1. CoSiZr4 [I422]: r2SCAN meta-GGA ΔE_f -0.46 eV/atom
2. ordered BaHf0.25Ti0.75O3 [R3m]: r²SCANh theoretical energy band gap 3.49 eV
3. LuMnSi [P4/nmm]: r2SCAN meta-GGA site magnetic moment (max.) 3.43 μB, magnetization 0.00 T, absolute spin polarisation at the Fermi level 0.0 %, E(lowest non-FM order) − E(FM) -110 meV per magnetic atom; vs measured: LuMnSi (Pnma): ordered moment 2.18 μB (for Mn, 2 K, neutron diffraction)
4. NaSbO3 [R-3c]: r2SCAN meta-GGA volume per atom 11.4 Å^3/atom; vs measured: NaSbO3 (R-3): volume 12.92 Å³/atom (diffraction)
5. tetragonal dimolybdenum boride: DFT (PBE) ΔE_f -0.32 eV/atom; vs measured: formation enthalpy -25.5 kcal/mol (298 K)
6. FeNiPt2 [P4/mmm]: r2SCAN meta-GGA volumetric mass density 15.49 g/cm³, atomisation energy per atom 5.47 eV/atom, D(E_F) 0.54 per eV per atom; vs measured: density 15.39 g/cm³ (ferronickelplatinum)
7. CdLi2O4Ti [I-42m]: r²SCANh ΔE_f -2.43 eV/atom
8. Ca2Fe2O8Ru [C2]: r2SCAN meta-GGA volumetric mass density 4.36 g/cm³, atomisation energy per atom 5.27 eV/atom